Calculated properties

| Compound | Symmetry | Case | Functional | Remark | Result | experiment |
|---|---|---|---|---|---|---|
| TiAl2Si2 | P-3m1 | - | PBEsol | - | density of states within about 0.2 eV of the Fermi energy 0.322 states/eV per atom; isotropic shear modulus μ (Hill approximation) 42.57 GPa; E_VRH 111.7 GPa; c11 146.7 GPa; c12 84.66 GPa; c13 66.79 GPa | - |
| CaTa2O6 | C2/m | - | vdW-DF2 | - | average volume per atom 14.7 Å3/atom | CaTa2O6 (Pnma): volume = 12.41 Å³/atom (diffraction) |
| Al6N2P3As | P3m1 | - | HSE06 | - | calculated lowest direct band-gap energy E_dir 0.166 eV; isotropic shear modulus μ (Hill approximation) 49.28 GPa; E_VRH 127.7 GPa; c11 162.1 GPa; c12 74.15 GPa; c13 61.22 GPa | - |
| Ti3Co2Ag3 | P-62m | - | EAM (force field) | - | average volume per atom 16.3 Å3/atom | - |
| ScAlSi2O7 | C2 | at the lattice parameters of LuAlSi2O7 | PBEsol | without LO-TO splitting | highest-frequency Γ mode without LO–TO splitting 1047 cm^-1 | - |
| Ba3La | Cmmm | at the lattice parameters of Ba3Sr | HSE06 | without LO-TO splitting | highest-frequency Γ mode without LO–TO splitting 68 cm^-1 | - |
| Cd2Zn2SSe3 | P3m1 | - | MACE-MPA-0 (machine-learned potential) | - | isotropic shear modulus μ (Hill approximation) 18.23 GPa; E_VRH 48.71 GPa; c11 74.28 GPa; c12 39.41 GPa; c13 30.28 GPa; c33 97.26 GPa | - |
| LiAg2Si | Fm-3m | - | PBEsol | - | average volume per atom 14.7 Å3/atom | - |
| HfZr3Ta2Nb2Ge4 | C2 | - | HSE06 | - | calculated Eg 0.00 eV | - |
| PNO2F6 | Cmmm | at 1.5 gigapascals | HISS | - | calculated Eg 6.61 eV | - |
| MnSiO3 | R-3 | - | HISS | - | calculated Eg 6.59 eV | - |
| KRbNaInF6 | F-43m | - | r²SCAN+D3(BJ) | doubtful: the cell and its end members may not have kept one structure | formation energy referenced to the Fm-3m phases of Rb2NaInF6 and K2NaInF6 1.000 meV/atom | - |
| Ga2TaSbO8 | Cmmm | - | r2SCAN | - | lowest ω_opt(Γ) (< 0 if imaginary) 60.87 cm^-1; mean electronic dielectric constant ε∞ 4.421; directionally averaged long-wavelength refractive index 2.103 | - |
| Rh2Ni3 | I4/mmm | - | r2SCAN | - | lowest ω_opt(Γ) (< 0 if imaginary) 103.0 cm^-1 | - |
| Mg3HfZrTiN6 | C2 | - | optPBE-vdW | doubtful | average electron effective mass 0.42 m₀ | - |
| HfZr3Zn2N2 | Cm | - | r2SCAN | - | Hf–neighbour distance averaged over the 3 closest atoms 2.196 Å; Zr–neighbour distance averaged over the 3 closest atoms 2.291 Å | - |
| BaO2 | Cmcm | - | PBEsol | - | bulk modulus K 32 GPa | BaO2 (I4/mmm): bulk modulus = 105 GPa |
| A15 V3Ge | Pm-3n | uniaxial [001] strain of -0.5% | PET-OMAD-S (machine-learned potential) | without LO-TO splitting | highest-frequency Γ mode without LO–TO splitting 271 cm^-1 | - |
| Zr3Pt2RuZn3 | P-62m | - | PET-OMAD-S (machine-learned potential) | - | lowest ω_opt(Γ) (< 0 if imaginary) 89.98 cm^-1 | - |
| HfZrCSe | P-6m2 | - | HSE06 | - | density of states within about 0.2 eV of the Fermi energy 0.157 states/eV per atom | - |
| Tl2MnCl5Br | I4mm | - | r2SCAN | - | average electron effective mass 0.73 m₀ | - |
| PtPdAgAl | P4mm | - | HSE06 | doubtful: it includes the strain energy of another functional's geometry | enthalpy of formation -0.77 eV per atom | - |
| LiZrRhSi | F-43m | - | HSE06 | - | calculated lowest direct band-gap energy E_dir 2.643 eV | - |
| Fe2BiSbO8 | Immm | uniaxial ε_[100] = +2.4%, ε⊥ = 0 | HSE06 | - | magnetic moment per atom 0.00 μ_B/atom | - |